formula & symmetry & case & theory & remark & result & observed \\
\hline
SrGe2I6 & C2/m, #12 & - & DFT-LDA & - & calculated band gap 2.18 eV & - \\
C12H6S6 & C2/c & on the lattice of C12H6Se6 & r²SCAN+D3(BJ)-ATM+SOC & - & calculated band gap 1.27 eV & - \\
ZrTiGeSi3 & C2, #5 & - & r²SCAN & - & density of states within about 0.2 eV of the Fermi level 0.337 states/eV per atom & - \\
SiO2 & Cc & +1.5% biaxial strain in the (001) plane, other dimensions held & r²SCAN0 & - & calculated smallest direct gap 8.403 eV & unstrained SiO2 (P42/mnm): optical gap 8.75 eV (single crystal, 290 K, optical absorption threshold) \\
CrSeS & P3m1, #156 & constrained to the VSeS lattice & r²SCAN+rVV10 & - & density of states within about 0.2 eV of the Fermi level 0.502 states/eV per atom; mean Fermi velocity 3.684 10⁵ m/s; spin polarisation near the Fermi level 69.69 %; largest spin moment on one atom 2.725 μB & - \\
Zn2In2GaGe & P-1, #2 & ordered P-1 structure with 67% unlike-atom pairs & GGA-PBEsol & - & bulk modulus 60 GPa & - \\
MgGa2Te4 & Fmm2, #42 & - & GGA-PBEsol & - & median energy of the optical transitions 3.721 eV & - \\
Ta4ZrTe10 & R3m, #160 & - & rev-vdW-DF2 & - & calculated band gap 0.00 eV & - \\
C22F14 & P21/c & - & HSE06+D3 & - & volume 11.2 Å³ per atom & volume 11.07 Å³/atom (173 K, diffraction) \\
CoPd2NiSi4 & Pm, #6 & - & N12-SX & - & calculated band gap 0.00 eV & - \\
Ir2Ni3 & I4/mmm, #139 & - & PET-OMat-S (machine-learned potential) & without LO-TO splitting & highest zone-center phonon 257 cm⁻¹ & - \\
thortveitite (Sc2Si2O7) & - & under 3 GPa pressure & HSE06+BSE & - & binding energy of the lowest direct exciton 1.154 eV; refractive index at 589 nm with excitons 1.906 & Sc2Si2O7 (C2/m) at ambient pressure: refractive index 1.754 (at 589 nm, least principal value) \\
Cu2CrGaO4 & P-3m1, #164 & magnetic ordering: UUD & DFT-LDA & - & magnetic moment 0.12 μB per atom & - \\
Ti4VGe3 & I4/mcm, #140 & uniaxial strain ε = +2.4% along [110] & r²SCAN & - & density of states within about 0.4 eV of the Fermi level 0.797 states/eV per atom; energy relative to the unstrained cell 7.398 meV/atom; uniaxial stress, positive in tension 6.480 GPa & - \\
Y2MoO6 & Aea2, #41 & constrained to the Bi2MoO6 lattice & GGA-PBEsol & doubtful & electron effective mass 4.48 electron masses & - \\
IrSb & P63/mmc & - & r²SCAN & - & density of states within about 0.2 eV of the Fermi level 0.440 states/eV per atom; mean Fermi velocity 8.046 10⁵ m/s & - \\
Sr3RuFe2O9 & P-3m1 & - & r²SCAN & - & volume 11.8 Å³ per atom & - \\
Na5CuN2 & I4/mmm, #139 & uniaxial strain ε = -0.5% along [001] & DFT-LDA & - & volume 21.6 Å³ per atom & - \\
Pt3PdFe4 & P4mm & - & DFT-LDA & - & volume 13.0 Å³ per atom & - \\
NaBaTiBiO6 & F-43m, #216 & +1% isotropic strain within the (001) plane & evGW0@r²SCAN & - & calculated smallest direct gap 2.634 eV & - \\
Sr3Li4Si2 & C2/m, #12 & - & PET-MAD-S 1.6 (machine-learned potential) & doubtful: it relaxed to a cell whose proportions differ from the given one's by over 8% & volume 26.1 Å³ per atom & - \\
VMo3 & Fm-3m, #225 & under 2.5 GPa pressure & HISS & - & density of states within about 0.2 eV of the Fermi level 0.361 states/eV per atom; mean Fermi velocity 8.549 10⁵ m/s & - \\
CaMgGe & P-62m, #189 & uniaxial strain ε = +0.8% along [0001] & SOGGA11 & - & median energy of the optical transitions 2.240 eV; energy relative to the unstrained cell 0.230 meV/atom; uniaxial stress, positive in tension 0.630 GPa & - \\
ZrSn2PtS8 & P3m1, #156 & uniaxial strain ε = +3% along [1-100] & r²SCAN+rVV10 & doubtful & electron effective mass 0.67 electron masses & - \\
Tl3SeO4F & I4/mcm & - & r²SCAN & - & density 7.639 g/cm³; mean distance to the nearest neighbour 2.162 Å; lattice constant a 7.547 Å; lattice constant c 11.83 Å; mean distance from the Tl site to its first shell of neighbours 2.937 Å & - \\
TiNi2Pd2Cu3 & P4mm, #99 & - & GGA-PBEsol & - & formation energy -0.28 eV per atom & - \\
Be3Zn3S4Te2 & P3m1, #156 & - & r²SCAN & - & calculated smallest direct gap 1.859 eV & - \\
Ge3Bi2Te6 & R3m, #160 & - & r²SCAN+rVV10 & - & lattice constant a 4.241 Å; lattice constant c 64.67 Å; density 6.929 g/cm³; mean distance to the nearest neighbour 2.935 Å; shortest distance from Bi to its first shell of neighbours 3.039 Å; longest distance from Bi to its first shell of neighbours 3.252 Å & a = 4.273 Å (powder X-ray diffraction), density 7.15 g/cm³ (directly measured density) \\
CdOsCl6 & R-3, #148 & - & GGA-PBEsol & - & magnetic moment 0.25 μB per atom & - \\
SiP2 & Pa-3, #205 & constrained to the GeP2 lattice & TM & - & density of states within about 0.4 eV of the Fermi level 0.135 states/eV per atom & - \\
NaLi2IrH6 & P-3m1, #164 & - & DFT-LDA & - & volume 10.9 Å³ per atom & - \\
AgCuCoSn & Pmmm & - & PET-OMat-S (machine-learned potential) & without LO-TO splitting & highest zone-center phonon 200 cm⁻¹ & - \\